## Cd4S2SeTe (P3m1)
MACE-MPA-0 (machine-learned potential) results
V/N: 30 Å^3/atom

## BaSrTi2O6 (BST50) (P4mm)
PBEsol results
V/N: 12 Å^3/atom

## CsSnF3 (Pm-3m)
PBE results
V/N: 22 Å^3/atom
expt.: CsSnF3 (P21/c): volume 22.72 Å³/atom (296 K, diffraction)

## hexagonal gadolinium oxide
PET-OMat-S (machine-learned potential) results
V/N: 14 Å^3/atom
expt.: Gd2O3 (Ia-3): volume 15.70 Å³/atom (diffraction)

## LaEuP2O8 (I-4m2), -2% biaxial strain in the (110) plane
PBEsol results
V/N: 13 Å^3/atom

## ordered Si0.5Ge0.3Sn0.2 (R3m), uniaxial strain ∥ [0001]: -1.2%
PET-MAD-S 1.6 (machine-learned potential) results
V/N: 24 Å^3/atom

## MoW2Si4Ge2 (C2), under biaxial strain of -3.6% in the (001) plane
PET-OMAD-S (machine-learned potential) results
V/N: 13 Å^3/atom

## hafnium tungsten titanium oxide (HfW2TiO8) (Pmmm), under biaxial strain of -2.4% in the (010) plane
PET-OMat-S (machine-learned potential) results
remark: doubtful: it relaxed to a cell whose proportions differ from the given one's by over 8%
V/N: 12 Å^3/atom

## lutetium yttrium nitride (Lu2YN3) (Immm)
SevenNet-0 (machine-learned potential) results
V/N: 14 Å^3/atom

## ordered InP0.5As0.5 (P-4m2), uniaxial strain ∥ [001]: +4.5%
PET-OMAD-S (machine-learned potential) results
V/N: 27 Å^3/atom

## NaAlSi (P4/nmm), +0.75% biaxial strain in the (001) plane
PBEsol results
V/N: 21 Å^3/atom
expt.: unstrained NaAlSi (P4/nmm): volume 21.03 Å³/atom (diffraction)

## osbornite (titanium nitride), uniaxial strain ∥ [001]: +3%
PBEsol results
V/N: 9 Å^3/atom
expt.: unstrained TiN (Fm-3m): volume 9.49 Å³/atom (diffraction)

## hexagonal close-packed titanium, under biaxial strain of +1% in the (0001) plane
PBE results
V/N: 18 Å^3/atom
expt.: unstrained Ti (P63/mmc): volume 17.64 Å³/atom (diffraction)

## lanthanum manganese gold silicide (La2Mn3AuSi4) (P-4m2)
LDA results
V/N: 17 Å^3/atom

## C14 Laves phase TiFe2 (P63/mmc), +1% biaxial strain in the (11-20) plane
EAM (force field) results
V/N: 13 Å^3/atom
expt.: unstrained TiFe2 (P63/mmc): volume 13.00 Å³/atom (diffraction)

## Sn2GeSiO8 (Cmmm), under biaxial strain of -0.5% in the (010) plane
MACE-MPA-0 (machine-learned potential) results
V/N: 11 Å^3/atom

## FeCoPtNi intermetallic (Pmmm)
PET-OMat-S (machine-learned potential) results
V/N: 12 Å^3/atom

## ordered Mg0.875Zn0.125O (P2/m), at 3 GPa
rigid-ion Morse (force field) results
V/N: 9 Å^3/atom

## gadolinium iron boride (GdFe4B4) (P42/n)
PBE+U results
V/N: 10 Å^3/atom

## cesium lithium vanadium oxide (Cs2LiVO4) (Cmc21), under biaxial strain of +2% in the (001) plane
PBEsol results
V/N: 19 Å^3/atom
expt.: unstrained Cs2LiVO4 (Cmc21): volume 19.02 Å³/atom (diffraction)

## Zn3Sb2 (trizinc diantimonide) (P42/nmc)
PBEsol results
V/N: 24 Å^3/atom

## gold scandium bromide (AuScBr4) (C2/m)
PBE+D3(BJ) results
V/N: 29 Å^3/atom

## NiO (R-3m)
PBEsol+U results
V/N: 9 Å^3/atom
expt.: NiO (Fm-3m): volume 9.12 Å³/atom (diffraction)

## ordered GeS0.5Se0.5 (R-3m)
PBEsol results
V/N: 20 Å^3/atom

## LiNbO3-type magnesium metasilicate
rigid-ion Morse (force field) results
V/N: 9 Å^3/atom
expt.: MgSiO3 (Pbca): volume 10.42 Å³/atom (diffraction)

## Mn3GaN (manganese gallium nitride) (Pm-3m)
PBEsol results
V/N: 10 Å^3/atom
expt.: volume 11.85 Å³/atom (diffraction)

## ordered W0.75Mo0.25Si2 (C2/m), at 4 GPa
optB88-vdW results
V/N: 14 Å^3/atom

## MgFBr (P63/mmc), -1.2% uniaxial strain along [1-100]
optB88-vdW results
V/N: 24 Å^3/atom

## AgCuCl2 (R-3m), at 4 GPa
GFN1-xTB (tight binding) results
V/N: 18 Å^3/atom

## SnO2 (P6222)
MACE-MPA-0 (machine-learned potential) results
V/N: 23 Å^3/atom
expt.: SnO2 (P42/mnm): volume 11.97 Å³/atom (diffraction)

## MgMn6Sn6 intermetallic (P6/mmm), ferromagnetic (0001) planes stacked antiferromagnetically
PBEsol results
V/N: 17 Å^3/atom

## MgZn2O3 (P-3m1), at 3 GPa
rigid-ion Morse (force field) results
V/N: 9 Å^3/atom